First-principles data

cubic MnFePd6 [Fm-3m] (under biaxial strain of +1.5% in the (001) plane) was studied in DFT (PBE), where its density of electronic states g(E) within roughly 0.2 eV on either side of the Fermi level equals 0.762 states/eV per atom and its largest local magnetic moment (spin contribution) equals 3.768 Bohr magnetons.
Within optB88-vdW, GeSSe [P3m1] (remark: without LO-TO splitting) is found to have a highest-frequency Γ mode without LO–TO splitting of 331 cm-1.
tetragonal Sr2ZrSnO6 [I4/m] was studied in DFT-LDA (remark: doubtful: it includes the strain energy of another functional's geometry), where its formation energy from the elements equals -3.16 eV/atom.
Within RPBE, a two-dimensional (2D) nanosheet of GeSb2Te4 (uniaxial ε = +1% along the shortest lattice translation) is found to have an E_vac − E_VBM of 4.67 eV.
Within PET-OMat-S (machine-learned potential), orthorhombic Y2TaNbO8 [Immm] (pressurized to 10 GPa) is found to have a mean atomic volume of 12.9 Å^3/atom.
Within DFT (PBEsol), a two-dimensional (2D) nanosheet of ZrPtSe4 is found to have an average nearest-neighbor distance ⟨d_NN⟩ of 2.562 angstrom, a geometric thickness (center to center of the outermost atoms) of 3.233 angstrom, an a-axis length of 3.719 angstrom, a lattice parameter b of 6.043 angstrom and an average Pt-site bond length (6 nearest neighbors) of 2.538 angstrom.
Within DFT (PBEsol), tetragonal K2TaNbO6 [P4/mmm] (remark: without LO-TO splitting) is found to have a highest-frequency Γ mode without LO–TO splitting of 833 cm-1.
Within DFT (PBEsol), monoclinic WGeSi [C2/m] (under biaxial strain of +2.4% in the (010) plane, other dimensions fixed) is found to have a density of electronic states g(E) within roughly 0.4 eV on either side of the Fermi level of 0.234 states/eV per atom, a strain energy E_s of 24.86 meV/atom and an average of the two in-plane principal stresses (tension taken as positive) of 10.98 GPa.
Within DFT (PBEsol), orthorhombic SnSi3O8 [Cmmm] (under +1.12% shear between [010] and [001]) is found to have an electron effective mass m* of 0.35 m_0.
L12 FeNi3 [Pm-3m] was studied in DFT (PBE), where its density of electronic states g(E) within roughly 0.2 eV on either side of the Fermi level equals 0.772 states/eV per atom, its spin polarization near E_F equals -60.19 %, its polycrystalline shear modulus in the Voigt-Reuss-Hill approximation equals 94.95 GPa, its E_VRH equals 244.9 GPa, its elastic stiffness coefficient c11 equals 275.1 GPa and its elastic stiffness coefficient c12 equals 153.4 GPa. Measurements on it find a C11 of 246 GPa (298 K) and a C12 of 148 GPa (298 K).
LaPd2Ge2 [I4/mmm] (+3% uniaxial strain along [100]) was studied in DFT (PBEsol), where its mean atomic volume equals 19.2 Å^3/atom.
Within SCAN, tetragonal LaSiGeTaO8 [I-4m2] (under biaxial strain of -0.75% in the (100) plane) is found to have a calculated lowest direct bandgap of 3.629 eV.
orthorhombic VWSi4 [Cmmm] (uniaxial strain ∥ [100]: -0.5%) was studied in DFT (PBEsol), where its calculated energy band gap equals 0.00 eV.
Within DFT-LDA, tetragonal CuGaF2Cl2 [P4mm] (remark: doubtful) is found to have a density of electronic states g(E) within roughly 0.2 eV on either side of the Fermi level of 0.204 states/eV per atom.
monoclinic Zn7GeO8 [Cm] was studied in DFT-LDA (remark: doubtful: the gap is so narrow that the bands may be inverted), where its electron effective mass m* equals 0.16 m_0.
Within DFT (PBEsol), L10 FePd (ferromagnetic (100) sheets with alternating magnetization) is found to have a density of electronic states g(E) within roughly 0.4 eV on either side of the Fermi level of 1.090 states/eV per atom, a largest local magnetic moment (spin contribution) of 2.887 Bohr magnetons and a relative energy vs. the run started from ferromagnetic order of 96.62 meV per Fe atom. As measured, FePd (P4/mmm) has an ordered moment of 3.01 μB (for Fe, extrapolated from room temperature to 0 K, by neutron diffraction).